First-principles data

monoclinic ScSbS₃ in P2₁/m, monoclinic; HSE06; net spin moment: 0.00 μB/atom
orthorhombic diiridium trisulfide in Pbcn, orthorhombic; AMSET (on HSE06's bands); electron mobility (μe) in the PD: 201.9 cm2/V·s; mobility μp of holes in the photodiode material: 339.7 cm2/V·s
Cu2ZnSnS4 in Pmn21; HSE06, of the electrons alone, at long wavelengths; birefringence: 0.093; RI: 2.549; vs expt.: Cu2ZnSnS4 (I-4): refractive index 2.812 (at 619.9 nm, 300 K, spectroscopic ellipsometry)
Ruddlesden-Popper Ba2SnO4 in I4/mmm, temperature: 300, mass of: Sn, mass: 300.0; Boltzmann equation in r2SCAN, with Sn's mass set to 300; share of κ_lat due to interband phonon tunnelling at room temperature (r2SCAN, Boltzmann equation, mass substitution on one element): 3.10 %; four-phonon contribution to the total scattering rate of heat-carrying phonons at room temperature with one element's mass modified (BTE, r2SCAN): 7.8 %; mean free path Λ50 at which the normalized cumulative κ_lat reaches 0.5 (r²SCAN BTE, one element's mass modified, T = 300 K): 34.8 nm; κL along a at room temperature (BTE, r2SCAN, one element's mass modified): 7.02 W m-1 K-1; b-direction κph at room temperature from the Peierls–Boltzmann equation at the r²SCAN level, with one element assigned a different atomic mass: 7.02 W m-1 K-1; κL along c at room temperature (r2SCAN BTE, mass of one atomic species changed): 4.55 W m-1 K-1
tetragonal ErCu₄Ge₂ in P4₂/mnm, tetragonal; r2SCAN, from the optical spectrum; intraband plasma frequency: 4.02 eV
rhombohedral TiVO₃ in R3̄, rhombohedral; r²SCAN; largest atomic magnetic moment: 1.86 Bohr magnetons; net magnetization: 0.00 T; ferromagnetic stabilization energy relative to the lowest competing magnetic order: -286 meV per magnetic atom
trigonal Tb₃P₂Se in P3̄m1, trigonal; r²SCAN; heat of formation: -2.02 eV atom⁻¹
monoclinic Ag₂Au₂In in C2/c, monoclinic; r2SCAN, from the Fermi surface; direction-averaged plasma frequency: 6.99 eV
wurtzite-stannite Cu₂MgSiS₄; DD-RSH-CAM with spin-orbit coupling; calculated band gap: 3.82 eV; vs expt.: band gap 3.2 eV (powder, UV/Vis/NIR diffuse reflectance)
orthorhombic erbium manganite in Pnma, orthorhombic; r2SCAN+U; bulk elastic modulus: 181 GPa
Al2CTe in I-42d; HSE06, on the structure from r2SCAN; high-frequency dielectric constant (HSE06): 8.17
tetragonal UZrIr₆ in P4/mmm, tetragonal; time-dependent r2SCAN; energy loss at the strongest EEL peak by time-dependent density functional theory: 33.5 eV